Calculated properties

AM05 run on InSc2AlN4 (I-4m2) finished: V/N = 11.0 A^3/atom
PET-OMat-S (machine-learned potential) run on monoclinic GeSiN2O (P21, no. 4) finished: V/N = 13.2 A^3/atom
BLYP run on Li2AgCl3 (C2/m) finished: V/N = 20.1 A^3/atom
PBE run on La3BiAl2O9 (P4/mmm) finished: V/N = 13.3 A^3/atom
PET-OMat-S (machine-learned potential) run on In4Al2P3Sb3 (Cm) finished: V/N = 28.9 A^3/atom
PET-OMat-S (machine-learned potential) run on ZrNb4TaN6 (P3m1) finished: V/N = 11.2 A^3/atom
r²SCAN run on inverse perovskite Ba3PbO finished: V/N = 33.0 A^3/atom; vs experimental value: volume = 32.54 Å³/atom (diffraction)
PBE run on Sn4CuAu3 (P-3m1), -1% biaxial strain in the (0001) plane finished: V/N = 22.3 A^3/atom
PBE run on orthorhombic ordered Mg0.5Zn0.5O (Pmn21, no. 31), -2% biaxial strain parallel to (001) finished: V/N = 12.1 A^3/atom
r²SCAN run on monoclinic ordered CdS0.5Se0.5 (Cm, no. 8) finished: V/N = 27.2 A^3/atom
PBE run on cubic Sr2TaSnO6 (strontium tantalum tin oxide) (Fm-3m, no. 225) finished: V/N = 14.7 A^3/atom
PBE+U run on monoclinic CrMnV2O8 (chromium manganese vanadium oxide) (C2/m, no. 12) finished: V/N = 12.5 A^3/atom